Computed values

In the lab, SiO2 (P3121) shows a formation enthalpy of -910.9 kJ/mol (298 K, Kubaschewski thermochemical tables). Within r2SCAN+rVV10, keatite (SiO2) (P43212) is found to have a formation enthalpy of -3.04 eV atom⁻¹.
BaNb<sub>4</sub>O<sub>11</sub> (P6<sub>3</sub>22, hexagonal) was studied in r2SCAN, where its formation enthalpy equals -3.00 eV atom⁻¹.
Within r2SCAN, MoN2 (Fd-3m) is found to have a formation enthalpy of -0.11 eV atom⁻¹.
LiTi2V3O8 (R-3m) was studied in r2SCAN+U, where its formation enthalpy equals -2.76 eV atom⁻¹.
Within r2SCAN, Hf4S (P2/c) is found to have a formation enthalpy of -0.63 eV atom⁻¹.
InGeS<sub>3</sub> (P-31m, trigonal) was studied in r2SCAN, where its formation enthalpy equals -0.56 eV atom⁻¹.
Sm<sub>2</sub>Pt<sub>9</sub>Al<sub>3</sub> (C2/c, monoclinic) was studied in r2SCAN, where its formation enthalpy equals -1.10 eV atom⁻¹.
Within r2SCAN+rVV10, CsAuI2Br (I4/mmm) is found to have a formation enthalpy of -0.89 eV atom⁻¹.
In<sub>2</sub>Te<sub>5</sub>O<sub>13</sub> (P-1, triclinic) was studied in r2SCAN+rVV10, where its formation enthalpy equals -1.34 eV atom⁻¹.
Sm<sub>5</sub>Bi<sub>4</sub>Te (I4/m, tetragonal) was studied in r2SCAN+rVV10, where its formation enthalpy equals -1.31 eV atom⁻¹.
Within r2SCAN+rVV10, Nb2MoO8 (P1) is found to have a formation enthalpy of -2.60 eV atom⁻¹.
Within r2SCAN+rVV10, K<sub>4</sub>MgCl<sub>6</sub> (R-3c, rhombohedral) is found to have a formation enthalpy of -2.30 eV atom⁻¹.
Within r2SCAN, Chevrel-phase TlMo<sub>6</sub>S<sub>8</sub> is found to have a formation enthalpy of -0.78 eV atom⁻¹.
cubic Ti<sub>2</sub>C (spin-paired calculation) was studied in r2SCAN, where its formation enthalpy equals -0.75 eV atom⁻¹.
Cd<sub>2</sub>ZnTe<sub>3</sub> (Cc, monoclinic) was studied in r2SCAN, where its formation enthalpy equals -0.57 eV atom⁻¹.
Within r2SCAN, Gd<sub>2</sub>AsO<sub>5</sub> (P4/n, tetragonal) is found to have a formation enthalpy of -2.90 eV atom⁻¹.
CaMg<sub>3</sub>Cu (Pnma, orthorhombic) was studied in r2SCAN, where its formation enthalpy equals -0.09 eV atom⁻¹.
Co2ZnGe (Fm-3m) was studied in r2SCAN, where its formation enthalpy equals -0.03 eV atom⁻¹.
Within r2SCAN, AuScO<sub>2</sub> (P6<sub>3</sub>/mmc, hexagonal) is found to have a formation enthalpy of -2.43 eV atom⁻¹.
NdSeCl (P2<sub>1</sub>/c, monoclinic) was studied in r2SCAN+rVV10, where its formation enthalpy equals -2.43 eV atom⁻¹.
K<sub>4</sub>Zr<sub>5</sub>O<sub>12</sub> (P-3m1, trigonal) was studied in r2SCAN+rVV10, where its formation enthalpy equals -3.24 eV atom⁻¹.
Within r2SCAN, BaAlBO<sub>4</sub> (Cm, monoclinic) is found to have a formation enthalpy of -3.09 eV atom⁻¹.
WRu<sub>2</sub>Zn (Fm-3m, cubic) was studied in r2SCAN, where its formation enthalpy equals -0.17 eV atom⁻¹.
CuCdGaS<sub>3</sub> (I-42d, tetragonal) was studied in r2SCAN, where its formation enthalpy equals -0.72 eV atom⁻¹.